With non-SCC DFTB (tight binding), we obtain for SiO2 (P21) (at 4 GPa) a volume of 12 Å³ per atom. In the lab, SiO2 (P3221) at ambient pressure shows a volume of 12.58 Å³/atom (298 K, diffraction).
With r2SCAN+D3(BJ)-ATM, we obtain for Zn$_{3}$BeO$_{4}$ (I-42m) a volume of 10 Å³ per atom.